DFT results

rock-salt caesium fluoride, at 1 GPa | PET-OMAD-S (machine-learned potential) (remark: without LO-TO splitting) | highest phonon wavenumber at q = 0 (without LO–TO splitting): 127 1/cm [experiment: CsF (Fm-3m): highest zone-centre phonon 127 cm⁻¹ (film, far-infrared transmission)]